Computed values

## Ga₅Y₃O₁₂ (Ia3̄d), based on the r2SCAN crystal structure
DD-RSH-CAM with spin-orbit coupling results
calculated smallest direct gap: 6.78 eV
experiment: band gap 6.6 eV (garnet, 298 K)

## ZnCs₂Ge₃Te₈ (P2₁2₁2₁)
RPBE results
remark: it relaxed far from the starting structure
volume: 48.6 A^3/atom
experiment: volume 35.86 Å³/atom (293 K, diffraction)

## Ti4O7 (P-1)
MS2 results
calculated smallest direct gap: 0.53 eV

## CdI2-type CoBr₂, r2SCAN+U+rVV10 relaxed structure
G0W0 from r2SCAN with spin-orbit coupling results
calculated E_gap: 2.90 eV
experiment: CoBr2 (P-3m1): band gap 3.0 eV (film, 1 layer, scanning tunnelling spectroscopy)

## Fe₂Ca₃Si₃O₁₂ (Ia3̄d)
PBE+U results
lattice parameter a: 12.196 Å
experiment: a = 12.091 Å (andradite (garnet))

## skutterudite RhSb₃
r2SCAN+D3 results
B0: 102 GPa
experiment: bulk modulus 95 GPa (skutterudite, powder, 298 K, Birch fit below 10 GPa, B0' fixed at 6, high-pressure XRD)

## InSmBa₂Se₅ (Cmc2₁)
r2SCAN+D3 results
volume: 30.1 A^3/atom
experiment: volume 29.67 Å³/atom (153 K, diffraction)

## CdCl2 (R-3m), on the r2SCAN+rVV10 structure
G0W0 from r2SCAN results
calculated E_gap: 5.99 eV
experiment: band gap 6.4 eV (single crystal, near-normal-incidence reflectance)

## Pb₂V₂O₁₁Se₂ (P1̄)
rev-vdW-DF2 results
volume: 14.1 A^3/atom
experiment: volume 14.04 Å³/atom (293 K, diffraction)

## Ba₆SbB₃S₁₂ (P2₁/c), geometry: r2SCAN-rVV10
HSE06 with spin-orbit coupling results
calculated smallest direct gap: 3.37 eV

## CdCl2-type NiI₂
rVV10 results
volume: 29.6 A^3/atom

## calcite-type FeCO₃
r2SCAN+rVV10 results
C33: 150 GPa
C44: 44.0 GPa
C66: 56.3 GPa
experiment: C33 125 GPa (by Brillouin spectroscopy), C44 41 GPa (by Brillouin spectroscopy), C66 59 GPa (give or take 3, by Brillouin spectroscopy)

## MAX-phase V₂GeC
rVV10 results
remark: the same as without the splitting, since it is a metal in rVV10
ω_max(Γ) with LO-TO splitting: 656 cm⁻¹

## NiSO₄ (Cmcm)
B3LYP results
calculated E_gap: 4.70 eV

## awaruite (Ni₃Fe)
AM05 results
magnetic moment: 1.18 μB/atom
experiment: saturation moment per atom 1.2 μB (Cu3Au type, ordered, approximate)

## bixbyite-type Tl₂O₃
B3LYP results
formation enthalpy: -0.61 eV atom⁻¹
experiment: formation enthalpy -0.818 eV/atom (Mn2O3 type (D5_3), 298 K)

## hexagonal LaBr₃ (P6₃/m)
HSE06 hybrid DFT results
formation enthalpy: -2.25 eV atom⁻¹
experiment: formation enthalpy -907.09 kJ/mol (298 K)

## corundum-type V₂O₃
r2SCANh results
calculated smallest direct gap: 1.50 eV
experiment: V2O3 (C2/c): band gap 0.6 eV (at an unstated temperature)

## monoclinic LaPO₄
RPBE, Reuss's bound, as under hydrostatic pressure results
B0: 80 GPa
experiment: bulk modulus 125 GPa (single crystal, high-pressure single-crystal X-ray diffraction)

## NiGd (Cmcm)
GGA-PBEsol results
μ_spin(Gd): 6.96 μ_B
μ_spin(Ni): 0.03 μ_B
experiment: ordered moment 0.12 μB (for Ni, roughly, spin and orbital parts together, opposite to the Gd moments, at 25 K, by x-ray magnetic circular dichroism, on a polycrystal)

## KZn₄B₃O₉ (P2/c)
r2SCANh results
formation enthalpy: -2.16 eV atom⁻¹

## hexagonal ReB₂ (P6₃/mmc)
r2SCAN+D3 results
compressional wave velocity vp: 7.70 km s⁻¹
shear sound velocity: 4.82 km s⁻¹
θD: 756 K
experiment: Debye temperature 731 K (hexagonal ReB2 type, 295 K, from elastic constants, resonant ultrasound spectroscopy)

## Ni3V2O8 (Cmce)
PBE+U results
C33: 204 GPa
C44: 57.5 GPa
C66: 56.7 GPa

## zircon-type LuPO4 (I41/amd)
rVV10 results
C33: 365 GPa
C44: 78.9 GPa
C66: 22.1 GPa
experiment: C33 382 GPa (Brillouin scattering), C44 84.6 GPa (Brillouin scattering), C66 21.7 GPa (Brillouin scattering)

## MnGeP₂ chalcopyrite
revTPSS results
remark: in its own antiferromagnetic order
magnetic moment: 0.00 μB/atom

## ZnHo₂BaO₅ (Pnma)
revPBE+D3 results
lattice parameter a: 12.292 Å
b: 5.695 Å
lattice parameter c: 7.047 Å
experiment: a = 7.071, b = 12.342, c = 5.712 Å (orthorhombic green phase (BaY2CuO5 type), (Pbnm setting, x-ray powder Rietveld refinement, on the paper's own axes)

## EuO (Fm-3m)
vdW-DF2 results
lattice parameter a: 5.182 Å
experiment: a = 5.14 Å (fcc)

## MgBa₃Sb₂O₉ (P6₃/mmc)
GGA-PBEsol results
static dielectric constant: 20.8
experiment: static permittivity 21.5 (ceramic, at 5.1 GHz)

## BaGa2Si2O8 (C2/c)
r2SCAN meta-GGA results
cohesive energy: 5.84 eV atom⁻¹

## cuprostibite (Cu₂Sb)
B3LYP results
volume: 17.5 A^3/atom
experiment: volume 16.28 Å³/atom (diffraction)

## Zr₂La₂O₇ (Fd3̄m)
PBEsol, Reuss's bound at 300 K, on the crystal relaxed again in that results
B0: 162 GPa
experiment: bulk modulus 168 GPa (powder, synchrotron XRD in a diamond anvil cell)

## PbTaSe2 (P-6m2)
HSE06 hybrid DFT results
formation enthalpy: -0.77 eV atom⁻¹